{"compound": "RhCu₇", "space_group": "Fm3̄m", "system": "ε_biax = -1% in the (001) plane", "method": "DFT-LDA", "V/N [Å³ per atom]": 11.2}
{"compound": "C6Al2Cl10N2S4", "space_group": "P-1", "system": "at 1 GPa", "method": "rVV10", "V/N [Å³ per atom]": 20.5, "experimental value": "C6Al2Cl10N2S4 (P-1) at ambient pressure: volume = 22.63 Å³/atom (293 K, diffraction)"}
{"compound": "Mn₂Co₄AlSn", "space_group": "R3̄m", "method": "PET-OMat-S (machine-learned potential)", "V/N [Å³ per atom]": 12.5}
{"compound": "barium metaphosphate", "space_group": "C2/c", "method": "SevenNet-0 (machine-learned potential)", "V/N [Å³ per atom]": 13.2, "experimental value": "BaP2O6 (P212121): volume = 14.08 Å³/atom (diffraction)"}
{"compound": "NaMnAsO₄", "space_group": "I4̄", "method": "HSEsol", "V/N [Å³ per atom]": 15.5, "experimental value": "NaMnAsO4 (Pnma): volume = 12.76 Å³/atom (diffraction)"}
{"compound": "NaCl-type indium monotelluride", "system": "uniaxial strain ∥ [111]: +1.2%", "method": "r2SCAN-L", "V/N [Å³ per atom]": 30.8, "experimental value": "unstrained InTe (Fm-3m): volume = 29.22 Å³/atom (diffraction)"}
{"compound": "TiW₂NbCo₈", "space_group": "P3m1", "method": "MACE-MPA-0 (machine-learned potential)", "V/N [Å³ per atom]": 12.4}
{"compound": "SnGe5Se12", "space_group": "C2", "system": "+1% uniaxial strain along [100]", "method": "r2SCAN meta-GGA", "V/N [Å³ per atom]": 31.1}